Calculated properties

Crystal  Symmetry  System  expt.  Method  Remark  Cell volume per atom [A^3/atom]
beta-GaSe  -  -  volume = 24.24 Å³/atom (diffraction)  DFT-LDA  -  23.9
MnCoTe$_{2}$  Pmma, orthorhombic  under biaxial strain of -2% in the (001) plane  -  DFT (PBEsol)  -  17.3
Ge$_{3}$N$_{4}$  I-43d, cubic  under biaxial strain of -0.75% in the (110) plane  -  DFT (PBE)  -  11.5
Ga$_{7}$As$_{6}$Sb  I-4m2, tetragonal  -  -  PET-OMAD-S (machine-learned potential)  -  23.5
TiAl$_{3}$  Imm2, orthorhombic  -  -  EAM (force field)  -  17.4
InAu$_{3}$O$_{2}$  R-3m, rhombohedral  -  -  SevenNet-0 (machine-learned potential)  doubtful: it relaxed to a cell whose proportions differ from the given one's by over 8%  20.7
NiMn  Amm2, orthorhombic  under an applied pressure of 5 GPa  NiMn (P4/mmm) at ambient pressure: volume = 11.89 Å³/atom (diffraction)  MEAM (force field)  -  11.4
Au  Fm-3m, cubic  -  volume = 16.96 Å³/atom (diffraction)  DFT (PBEsol)  -  17.0
NdCd  Pm-3m, cubic  under biaxial strain of +2% in the (110) plane  -  LAK  -  33.9
GeSi2N4  Cc  +1.6% uniaxial strain along [100]  -  SevenNet-0+D3(BJ) (machine-learned potential)  -  10.2
Mg6Sb3As  R-3m  -  -  DFT (PBEsol)  -  27.3
In$_{2}$AlPAs$_{2}$  Cm, monoclinic  -0.8% axial strain in the [010] direction  -  DFT-LDA  -  24.5